Computed values

| compound | space group | system | method | volume [Å³/atom] | measured |
|---|---|---|---|---|---|
| rhombohedral BiFeO3 | - | at 5 GPa | PET-OMat-S (machine-learned potential) | 12.4 | BiFeO3 (R3c) at ambient pressure: volume 12.36 Å³/atom (296 K, diffraction) |
| Hf2Zr2C3N | R-3m, no. 166 | +1% (0001) biaxial strain | PET-OMat-S (machine-learned potential) | 12.8 | - |